With TM, we obtain for zircon-type VScO4 a volume of 11.9 Å^3/atom. Experimentally, it has a volume of 11.79 Å³/atom (296 K, diffraction).

With MACE-MPA-0+D3(BJ) (machine-learned potential), we obtain for strontium zinc mercury oxide (Sr4Zn3HgO8) in R-3m a volume of 19.4 Å^3/atom.